DFT results

Within r2SCAN+rVV10, HgCd3S4 [P-43m] is found to have a bulk modulus of 63 GPa.

Within r²SCAN, a neutral vacancy on the oxygen sublattice in Ti3VO6 [R3, no. 146] (under oxygen-rich conditions) is found to have a formation energy of 6.2 eV.

KNa11BiNb3O16 [P1, no. 1] was studied in r²SCAN, where its magnetic moment equals 0.0 μB per atom.

Mg2Ir [I4/mmm, no. 139] was studied in r²SCAN, where its volume equals 17 Å³ per atom.

The (30-31) surface plane of YNi2Zn3 [P6/mmm, no. 191] (spin-unpolarized) was studied in r²SCAN, where its surface energy equals 1.5 J/m².

ScGaO3 [P63cm, no. 185] was studied in DD-RSH-CAM with spin-orbit coupling, where its calculated excess of the least direct gap over the band gap by DD-RSH-CAM equals 0.14 eV.

Rh5AsP2 [I4/mmm, no. 139] was studied in r²SCAN, where its magnetic moment equals 0.0 μB per atom.

Ca5Ag4Mg5F24 [P21/c, no. 14] was studied in r²SCAN, where its volume equals 12 Å³ per atom.

YMg2Au [Cmcm, no. 63] was studied in r²SCAN, where its calculated band gap equals 0.0 eV.

A neutral Pt vacancy in Pt11Ge6 [Amm2] (Pt-rich) was studied in GGA-PBEsol, where its formation energy equals 0.2 eV.

Ca8Zn2Zr3O16 [C2/m] was studied in HSE, where its calculated least direct gap equals 3.99 eV.

Within r2SCAN+rVV10, NaBa4Sb3 [Pnma, no. 62] is found to have a volume of 40 Å³ per atom.

HfZr2Ni2 [C2/m, no. 12] was studied in r²SCAN, where its shear modulus equals 36 GPa and its Young's modulus equals 98 GPa.

Within r2SCAN+rVV10, LaTi2Bi2O2 [P4/nmm, no. 129] (remark: the magnetic order is undecided) is found to have a largest atomic moment of 0.27 μB, a magnetisation of 0.07 T, a size of the spin polarisation at Fermi level of 55 % and a lead of parallel spins over the best other order of 0.0 meV per magnetic atom.

Within r2SCAN+U, V2O3 [C2/c] (remark: the magnetic order is undecided) is found to have a magnetic moment of 0.0 μB per atom.

Within GGA-PBEsol, ZnIn6Al2SnN10 [P1, no. 1] (compare: mixture) is found to have a band gap in PBEsol of 0.34 eV.

IrSbS [Pmn21, no. 31] was studied in a fit to the RPA's screening (on r2SCAN's bands), where its inverse range of the screening equals 1.38 Å⁻¹.

Cu2ZnSiSe4 [I-4, no. 82] was studied in r²SCAN, where its shear modulus equals 32 GPa and its Young's modulus equals 83 GPa.

TlBiO3 [R-3] was studied in r2SCAN+rVV10, where its formation energy equals -0.9 eV per atom.

Within r2SCAN+rVV10, LiAlC [R-3m, no. 166] is found to have a calculated least direct gap of 2.10 eV.

BiRhO3 [R3c] was studied in HSE, where its calculated band gap equals 2.0 eV. Experimentally, BiRhO3 (Pnma) has a band gap of 1.3 eV (powder, diffuse reflectance).

SbO(AsO4) [P21/c, no. 14] was studied in HSE, where its calculated least direct gap equals 3.58 eV and its calculated band gap with spin-orbit coupling equals 3.58 eV.

Within RPBE, Cs6RhPd23Te12 [Cm, no. 8] (remark: on (001)) is found to have a potential of zero charge in RPBE of -2.32 V and a double layer's capacitance in RPBE of 11.5 μF/cm².

Within r2SCAN+rVV10, Ca2SnO2 [P4/nmm, no. 129] is found to have a magnetic moment of 0.0 μB per atom.

VCoNi2 [Cmcm, no. 63] was studied in r²SCAN, where its shear modulus equals 106 GPa and its Young's modulus equals 275 GPa.

TaReO6 [Pc, no. 7] was studied in r²SCAN, where its volume equals 14 Å³ per atom.

Within r2SCAN+rVV10, InP6N11 [C2/m, no. 12] is found to have a bulk modulus of 211 GPa.

AgPb3BiTe5 [Cm, no. 8] was studied in r2SCAN+rVV10, where its volume equals 32 Å³ per atom.

Within r2SCAN+rVV10, NaSr2La5Zn16Al8 [P4/mmm, no. 123] is found to have a volume of 21 Å³ per atom.

Within r²SCAN, Na2HgGeO4 [Pmn21] is found to have a formation energy of -1.5 eV per atom.

Within r²SCAN, Ti3MnSb2 [P4/nmm, no. 129] is found to have a formation energy of -0.4 eV per atom.

Within r2SCAN+rVV10, Li7BiS2 [P41212, no. 92] is found to have a calculated band gap of 2.6 eV.